## Pb2SeTe, sheet
sX-LDA results
calculated direct band gap: 1.173 eV

## Au₄Li₃Ni₂ (No. 12)
DFT-PBEsol results
calculated electronic band gap: 0.0 eV

## Al₂CrIn (No. 139)
BEEF-vdW results
V/N: 17 A^3/atom

## Sr2ZrTiO6 (P4/mmm)
DFT (r2SCAN) results
remark: doubtful
effective mass of electrons: 0.73 mₑ

## Ta₇Ti (No. 123)
LAK results
electronic DOS in a window of about ±0.2 eV centered on the Fermi energy: 1.365 states/eV per atom

## Sc2Ag (I4/mmm)
DFT (r2SCAN) results
electronic DOS in a window of about ±0.2 eV centered on the Fermi energy: 1.708 states/eV per atom
average v_F: 2.232 10⁵ m/s

## AlGa₃Hf₄ (No. 25)
DFT-PBEsol results
minimum optical phonon frequency ω_min at the Γ point (imaginary modes negative): 51.28 cm-1

## Ti6NiAs2 (P-62m)
hybrid DFT (HSE06) results
electronic DOS in a window of about ±0.2 eV centered on the Fermi energy: 0.551 states/eV per atom

## Mg2Ag3Cd3 (P-6m2), +0.8% uniaxial strain along [1-100]
DFT (r2SCAN) results
avg. transverse strain ε_T: -0.210 %

## TaS2 (P21/c)
DFT (LDA) results
electronic DOS in a window of about ±0.4 eV centered on the Fermi energy: 0.412 states/eV per atom

## bismuth oxyfluoride (BiOF) (No. 166), +4.5% shear, axes [1-100] and [0001]
HSE06+D3 results
remark: doubtful
harmonic average of the effective mass of holes over crystal directions: 1.642 mₑ

## BaSnF6 (Fm-3m), +1.6% biaxial strain in the (111) plane, other dimensions held
DFT (r2SCAN) results
E_strain: 2.138 meV/atom
⟨σ_∥⟩ (tension positive): 1.349 GPa

## IrCo3Si8 (Cmmm)
DFT (r2SCAN) results
electronic DOS in a window of about ±0.4 eV centered on the Fermi energy: 0.314 states/eV per atom

## ferroelectric lithium tantalate (No. 161), uniaxial strain ε = -1% along [1-100]
hybrid DFT (HSE06) results
calculated direct band gap: 5.330 eV
harmonic average of the effective mass of holes over crystal directions: 2.417 mₑ
E_strain: 0.824 meV/atom
uniaxial stress (tension positive): -2.216 GPa
experiment: unstrained LiTaO3 (R3c): smallest direct gap = 4.9 eV (298 K)

## In₂Ta₃V₃ (No. 107)
DFT-PBEsol results
formation enthalpy: 0.0 eV/atom

## AuLa (No. 194), at the lattice parameters of LaPt
BEEF-vdW results
electronic DOS in a window of about ±0.2 eV centered on the Fermi energy: 1.288 states/eV per atom
average v_F: 2.780 10⁵ m/s

## CoFe₃Mn₃Pt (No. 99), under biaxial strain of +1.5% in the (001) plane
PBEsol+DMFT results
maximum long-time d-shell magnetic moment in the paramagnetic phase: 1.395 μB
maximum instantaneous local moment of a d shell: 2.362 μB
mass enhancement m*/m: 2.721

## Ga₃Rh₄Zr (No. 166), (0001) plane strained biaxially by +2%, remaining dimensions unchanged
DFT (r2SCAN) results
remark: doubtful
E_strain: 14.80 meV/atom

## tin disulfide (SnS₂) (No. 14)
r2SCAN+D3(BJ) results
calculated direct band gap: 2.180 eV
experiment: SnS2 (P-3m1): smallest direct gap = 2.88 eV (optical measurement)

## AgTe₂Y (No. 164)
B1WC results
calculated electronic band gap: 1.3 eV

## AuInPd₄ (No. 12), under biaxial strain of -1.6% in the (001) plane
DFT-PBEsol results
V/N: 15 A^3/atom

## KO₈Te₂V (No. 12)
SevenNet-l3i5 (machine-learned potential) results
incompressibility: 20 GPa

## MoSe2 (P-6m2)
rev-vdW-DF2 results
harmonic average of the effective mass of holes over crystal directions: 1.335 mₑ
median of the optical transition energies: 3.555 eV
experiment: MoSe2 (phase not stated): hole mass = 0.67 m_e (monolayer, spin-resolved, lighter of two spin-split valence bands)

## La₂P (No. 139), under biaxial strain of -2.25% in the (001) plane
SevenNet-0 (machine-learned potential) results
E_strain: 5.805 meV/atom
⟨σ_∥⟩ (tension positive): -1.596 GPa